First-principles data

RPBE predicts that TaNbAsP (space group Pmm2, no. 25) (superlattice with a 2 + 2 repeat) has a computed band gap of 0.0 eV.

PBE predicts that TaNbW2Ge2Si6 (space group Pc, no. 7) (superlattice with a 2 + 2 repeat) has a computed band gap of 0.0 eV.

r2SCAN gives LaLuO3 (lanthanum lutetium oxide) (space group P3m1, no. 156) a computed band gap of 4.5 eV. Experimentally, LaLuO3 (Pnma) has an optical gap of 5.6 eV (at an unstated temperature, on a single crystal).

LDA gives ordered Sn0.5Ge0.5Se2 (space group P-3m1, no. 164) (superlattice with a 2 + 2 repeat) a computed band gap of 0.0 eV.

RPBE+D3(BJ) gives ordered KCl0.5I0.5 (space group C2/m, no. 12) a computed band gap of 4.5 eV.

HSE06 gives a nanosheet of Zn2PBr (parallel bilayer, Br-on-Zn stacking) a computed band gap of 0.9 eV.

PW91 predicts that a sheet of WSe2 has a computed band gap of 1.6 eV.

PBEsol predicts that YBiSc2O6 (space group P-6m2) (2 + 2 superlattice) has a computed band gap of 1.2 eV.